DFT results

crystal, space group, method, atomic volume [Å³ per atom], observed
KAsF6, #148, r²SCAN+rVV10, 17.3, KAsF6 (R-3m): volume 14.11 Å³/atom (diffraction)
Rb2SiO3, #63, r²SCAN, 18.4, Rb2SiO3 (P21/c): volume 19.01 Å³/atom (diffraction)
Zr5Co3Cu, #107, r²SCAN, 17.5, -
AlSn2TaO6, R3m, HSE, 12.2, -
Te3Cl2, #20, r²SCAN+D4, 35.0, Te3Cl2 (P21/c): volume 30.26 Å³/atom (diffraction)
HgIn2Se2, P-3m1, r²SCAN+rVV10, 30.2, -
cubic perovskite KPaO3, -, r²SCAN+rVV10, 16.4, -
Y3Ru2Te2, #166, r²SCAN, 26.1, -